First-principles data

Crystal, Symmetry, Case, Method, Remark, Result, experiment
Sb2Se3, Pnma, "sheet, 3 layers", HSE06@PBE, -, VBM depth below vacuum 5.26 eV, "Sb2Se3 (orthorhombic, Pbnm setting, Pnma): ionisation energy 5.13 eV ((100) face, XPS valence band edge and secondary electron cut-off)"
Ge3Si3N8, P-6, "O substituting for N (next to 3 Si), 1 in 16", DFT-PBE, -, lattice parameter along the a axis 7.958 Å; c 3.028 Å; average distance from the impurity site to the 3 nearest atoms 1.829 Å; ΔV/V (per-atom volumes) 2.057 %, -
Ti4AlC2Sb, P-6m2, "Ge dopant on an Al site (Ge_Al), on 1 of 4 sublattice sites", DFT-PBEsol, -, electronic density of states near the Fermi level (within about 0.4 eV) 0.503 states/eV per atom, -
Ca3Ag3P2Bi, P3, "Si substituting for P (next to 3 Ag and 6 Ca), 1 in 6", revPBE, doubtful: it includes the strain energy of another functional's geometry, substitutional energy 1.51 eV, -
GeSi5, C2/m, "Sb dopant on a Si site (Sb_Si) (site 2 of 5), on 1 of 30 sublattice sites", DFT (LDA), doubtful: it includes the strain energy of another functional's geometry, substitutional energy 0.82 eV, -
Mn2FeSi, Fm-3m, "neutral vacancy on the Si sublattice (V_Si), 32-site supercell, all Δμ = 0 relative to the elemental phases", SevenNet-0 (machine-learned potential), not the ground state, E_form 2.32 eV, -
BiSb3Se3Te3, Cm, -, DFT-PBE, -, lattice parameter along the a axis 21.28 Å; lattice parameter b 4.229 Å; c 7.293 Å; volumetric mass density 6.075 g/cm^3; mean NN distance 2.907 Å; cell angle beta (conventional cell) 95.97 degrees, -
V3B4(100), Immm, 5.9 Å thick film, DFT (LDA), -, E_vac − EF 4.89 eV, -
Zr3N2, R-3c, "(0001) surface, 5.2 Å film", DFT-PBEsol, -, electronic density of states near the Fermi level (within about 0.2 eV) 1.057 states/eV per atom, -
molybdenum diarsenide(100), C2/m, 7.9 Å thick film, DFT-PBEsol, -, mean NN distance 2.549 Å; vertical distance between the film's topmost and bottommost nuclei 6.164 Å; closest atom–atom distance 2.506 Å, -
PbSi3C4, Pmm2, "neutral C vacancy (next to 2 Si), 32-atom cell", DFT-PBEsol, doubtful: the result may have an error that comes from the set-up or the analysis, average nearest-neighbor outward relaxation at the defect site 0.129 Å, -
PtNiCuAl3(110), P4mm, 6.3 Å thick film, DFT-PBEsol, -, calculated energy band gap 0.00 eV, -
zirconium trichloride, P63/mcm, -, DFT (LDA), doubtful, electronic density of states near the Fermi level (within about 0.4 eV) 0.331 states/eV per atom, -
ordered Zr0.5Ti0.5S2(010), P21/m, 5.5 Å thick film, DFT-PBE, doubtful: it includes the strain energy of another functional's geometry, surface energy σ 0.66 J/m2, -
fergusonite yttrium niobate(010), -, 10.9 Å thick film, DFT-PBEsol, -, surface energy σ 1.30 J/m2, -
alpha-Ta2C, P-3m1, -, rev-vdW-DF2, -, electronic density of states near the Fermi level (within about 0.4 eV) 0.277 states/eV per atom, -